Be4Te3O (P-43m) by SevenNet-0 (machine-learned potential) (remark: without LO-TO splitting) => highest optical phonon frequency at Γ 686 cm⁻¹
RhNi (P4/mmm) by PET-OMAD-S (machine-learned potential) (remark: without LO-TO splitting) => highest optical phonon frequency at Γ 267 cm⁻¹
RhInO4 (P2_1/c) by SevenNet-l3i5 (machine-learned potential) (remark: without LO-TO splitting) => highest optical phonon frequency at Γ 621 cm⁻¹
D022 NbAl3 (I4/mmm), biaxially strained by -2.4% in the (110) plane by optB88-vdW (remark: without LO-TO splitting) => highest optical phonon frequency at Γ 375 cm⁻¹
CaSnCl4 (C2/m), lattice fixed to that of CaSnBr4 by rVV10 (remark: without LO-TO splitting) => highest optical phonon frequency at Γ 220 cm⁻¹
Zr2WC2 (R3m) by GGA-PBEsol (remark: without LO-TO splitting) => highest optical phonon frequency at Γ 615 cm⁻¹
MoP (I4_1md) by r²SCAN (remark: without LO-TO splitting) => highest optical phonon frequency at Γ 441 cm⁻¹ [experiment: MoP (P-6m2): highest zone-centre phonon = 409 cm⁻¹ (single crystal, Raman at room temperature)]
ZnBi2F8 (C2/m) by WC (remark: without LO-TO splitting) => highest optical phonon frequency at Γ 534 cm⁻¹